Cu4Sc3GaO8 [P-3m1] by MACE-MPA-0 (machine-learned potential) => bulk modulus 137 GPa
Nb3CO2 [P-3m1] by PBEsol => formation energy -1.35 eV per atom
AuPd2 [P-3m1] by LDA => density of states at the Fermi level 1.532 states/eV per atom, mean Fermi velocity 2.861 10⁵ m/s
La2CoCuSb4 [P-4m2], under biaxial strain of +1.5% in the (001) plane by MACE-MPA-0 (machine-learned potential) => energy relative to the unstrained cell 4.011 meV/atom, mean in-plane stress, positive in tension 1.702 GPa
ScBP2 [P-3m1], -0.75% uniaxial strain parallel to [0001] by PBE+D3(BJ) => lattice constant a 3.223 Å, lattice constant c 12.25 Å, density 3.547 g/cm³, mean distance to the nearest neighbour 2.152 Å, shortest distance from Sc to its first shell of neighbours 2.545 Å, longest distance from Sc to its first shell of neighbours 2.723 Å
Ge3SiO8 [C2/m] by PBE => hole mass (harmonic mean over directions) 1.339 m_e
wurtzite magnesium telluride [P63mc] by PET-OMAD-S+D3(BJ) (machine-learned potential) => volume 32.0 Å³ per atom [lab value: volume = 32.42 Å³/atom (diffraction)]
YNiAl [P-62m] by PBEsol => density 5.483 g/cm³, mean distance to the nearest neighbour 2.656 Å, lattice constant a 7.013 Å, lattice constant c 3.723 Å, mean distance from the Ni site to its first shell of neighbours 2.714 Å [lab value: a = 7.045, c = 3.845 Å (hexagonal ZrNiAl type, 300 K, powder XRD)]